Simulation summary

CS2 [No. 167], at 8 gigapascals by rVV10 (remark: without LO-TO splitting) -> highest phonon wavenumber at q = 0 (without LO–TO splitting) 1547 cm-1; vs experiment: CS2 (Cmce) at ambient pressure: highest zone-centre phonon 1530 cm⁻¹ (ATR infrared)
Ba4SSe3 [No. 65], under biaxial strain of +1.2% in the (100) plane by DFT-LDA -> theoretical minimum vertical band gap 1.869 eV
Ga2Ni2Si [No. 164] by hybrid DFT (HSE06) -> atomic volume 13.0 Å³ per atom
MoNbSiGe [No. 25] by DFT (PBEsol) -> lowest optical phonon frequency at Γ (imaginary shown as negative) 43.79 cm-1
NaFrTe [No. 129] by DFT (PBEsol) -> theoretical band-gap energy 1.64 eV
SnAlCuSe4 [No. 82], under biaxial strain of +2% in the (001) plane by DFT (r2SCAN) -> atomic volume 25.6 Å³ per atom
RhTi2 [No. 139] by optB88-vdW -> lowest optical phonon frequency at Γ (imaginary shown as negative) 164.3 cm-1
Al2CuLiS4 [No. 82], fixed LiCuAl2Se4 cell by DFT (r2SCAN) -> lowest optical phonon frequency at Γ (imaginary shown as negative) 59.67 cm-1, average electronic part of the relative permittivity 4.770, directionally averaged long-wavelength refractive index 2.184, optical birefringence (extraordinary minus ordinary) -0.014
YCuSrS3 [No. 63] by DFT (PBEsol) (remark: without LO-TO splitting) -> highest phonon wavenumber at q = 0 (without LO–TO splitting) 304 cm-1
GaAlNi2 [No. 123] by DFT (r2SCAN) -> lowest optical phonon frequency at Γ (imaginary shown as negative) 120.4 cm-1
BN [R3m] by PBE0+SOC -> theoretical band-gap energy 7.34 eV; vs experiment: BN (hexagonal, P63/mmc): band gap 6.4 eV (approximate)
Zr3MgN [No. 47], under biaxial strain of -1.2% in the (100) plane by HISS -> atomic volume 18.6 Å³ per atom
Ga2Fe2S5 [No. 164], +1.2% uniaxial strain parallel to [11-20] by r2SCAN+rVV10 (remark: not the ground state) -> average strain perpendicular to the loading direction -0.141 %
GaNb2PbSb2 [No. 115], fixed GeNb2GaSb2 cell by DFT (r2SCAN) (remark: without LO-TO splitting) -> highest phonon wavenumber at q = 0 (without LO–TO splitting) 255 cm-1
InV2 [No. 139] by DFT (PBEsol) -> B0 147 GPa
Ga2Cu2Se3S [No. 5], at 2 gigapascals by PET-OMat-S+D3(BJ) (machine-learned potential) (remark: without LO-TO splitting) -> highest phonon wavenumber at q = 0 (without LO–TO splitting) 340 cm-1
SnPtS3Se [Cm] by HSE06+D3(BJ) (remark: doubtful) -> conduction-band effective mass 0.42 m₀
Mg3ZnO4 [P4/mmm], -1.5% uniaxial strain along [100] by TM -> atomic volume 9.4 Å³ per atom
IrSb2 [Fm-3m] by MS0 -> E_f -0.23 eV per atom
ZrCdK2O4 [No. 82] by MACE-MPA-0 (machine-learned potential) (remark: doubtful: it relaxed to a cell whose proportions differ from the given one's by over 8%) -> atomic volume 19.9 Å³ per atom
WMo3O12 [No. 75] by DFT (r2SCAN) -> E_f -2.11 eV per atom
1T-HfSe2 [P-3m1], -1% uniaxial strain along [11-20] by CAM-B3LYP -> theoretical band-gap energy 3.59 eV; vs experiment: unstrained HfSe2 (P-3m1): band gap 1.1 eV
YMg2 [No. 227] by rev-vdW-DF2+U (remark: without LO-TO splitting) -> highest phonon wavenumber at q = 0 (without LO–TO splitting) 340 cm-1
CdMgZnSSe2 [Cc] by optB88-vdW -> theoretical band-gap energy 1.50 eV
Si2CN4 [No. 41], under biaxial strain of -1% in the (001) plane by r2SCAN+D4 -> strain energy 2.974 meV atom⁻¹, ⟨σ∥⟩ (tension positive) -3.526 GPa
Ga3Ge [No. 225] by r2SCAN+rVV10 -> atomic volume 18.2 Å³ per atom
SnGeSi4 [P3m1], at 4 GPa by DFT (r2SCAN) -> theoretical band-gap energy 0.21 eV
In5P4As [No. 44] by DFT-LDA -> E_f -0.22 eV per atom
InCuSiGeO6 [No. 146] by DFT (PBEsol) -> average DOS within approximately ±0.4 eV of the Fermi level 0.637 states/eV per atom, VRH shear modulus G 102.1 GPa, aggregate Young's modulus Y (VRH) 259.2 GPa, elastic stiffness coefficient c11 381.5 GPa, elastic stiffness coefficient c12 157.4 GPa, elastic stiffness coefficient c13 92.69 GPa
Br2ICl [No. 12], under biaxial strain of +1.5% in the (001) plane by rVV10 (remark: doubtful: it relaxed to a cell whose proportions differ from the given one's by over 8%) -> atomic volume 32.7 Å³ per atom
Ga2Co3Ge [No. 65] by hybrid DFT (HSE06) -> atomic volume 11.8 Å³ per atom
Ga2Se2Te [R-3m] by SCAN -> average DOS within approximately ±0.2 eV of the Fermi level 0.264 states/eV per atom